| crystal | space group | case | theory | remark | mean atomic volume [A^3/atom] | experiment |
|---|---|---|---|---|---|---|
| Al5As2GaN4 | P3m1 | -1.5% biaxial strain in the (0001) plane | PET-OMAD-S (machine-learned potential) | - | 13.7 | - |
| Ti2Co2GeSi | P-6 | -1.5% uniaxial strain along [0001] | r2SCAN meta-GGA | - | 13.0 | - |
| O7TeZr4 | Pmm2 | - | DFT (PBEsol) | - | 14.1 | - |
| FeNi6Pt | Fm-3m | -1.5% biaxial strain in the (001) plane | PET-OMat-S (machine-learned potential) | - | 11.4 | - |
| Mg2PI | R3m | - | PBE+D3(BJ) | - | 29.0 | - |
| CIn2Te | R3m | - | PBE+D4 | - | 24.9 | - |
| LiCaF3 | Pm-3m | - | DFT (PBE) | - | 10.6 | - |
| Bi3Ga2In | P3m1 | -0.8% biaxial strain in the (0001) plane | DFT (PBE) | - | 35.1 | - |
| GeMg2N4Si | Pc | +1.2% uniaxial strain along [100] | PET-OMAD-S (machine-learned potential) | - | 11.3 | - |
| B2LiZn | P-6m2 | at 6 GPa | SevenNet-l3i5 (machine-learned potential) | - | 9.6 | - |
| N2STi2 | Cmc21 | at 2 GPa | DFT (PBEsol) | - | 16.7 | - |
| C5Hf3W3 | Cm | +0.5% biaxial strain in the (001) plane | DFT (PBEsol) | - | 12.1 | - |
| N3NbV2 | P-6 | +1.5% biaxial strain in the (0001) plane | PET-OMAD-S (machine-learned potential) | - | 10.2 | - |
| CdMg2O4Zn | Amm2 | +1.2% biaxial strain in the (001) plane | PET-OMAD-S (machine-learned potential) | - | 13.6 | - |
| hexagonal sodium antimonide | - | +1.2% biaxial strain in the (11-20) plane | SevenNet-l3i5 (machine-learned potential) | - | 30.4 | unstrained Na3Sb (P63/mmc): volume = 29.48 Å³/atom (diffraction) |
| LaNbO6Pb2 | Pmm2 | -1% uniaxial strain along [001] | MACE-MPA-0 (machine-learned potential) | - | 18.1 | - |
| Ni3In4 | I4/mmm | - | DFT (PBEsol) | - | 16.3 | - |
| ordered W0.5Mo0.5Se2 | Pmmn | -3% uniaxial strain along [001] | PET-OMAD-S+D3(BJ) (machine-learned potential) | - | 18.4 | - |
| Cu2NiZn | P4/mmm | - | PET-OMat-S (machine-learned potential) | - | 11.9 | volume = 12.01 Å³/atom (diffraction) |
| BiPb | C2/m | -0.5% uniaxial strain along [100] | DFT (PBE) | - | 35.0 | - |
| wurtzite zinc telluride | - | - | r2SCAN meta-GGA | - | 28.3 | volume = 27.59 Å³/atom (diffraction) |
| ordered Al0.75In0.25 | I4/mmm | -2% biaxial strain in the (001) plane | RPBE | doubtful: the k-mesh, or the interpolation on it, may be too coarse | 19.6 | - |
| 3R-molybdenum disulfide | R3m | at 2 GPa | GFN1-xTB (tight binding) | doubtful: it relaxed to a cell whose proportions differ from the given one's by over 8% | 17.2 | MoS2 (R3m) at ambient pressure: volume = 17.68 Å³/atom (diffraction) |
| S3SeSnTa | P3m1 | - | PBE+D3(BJ) | - | 21.5 | - |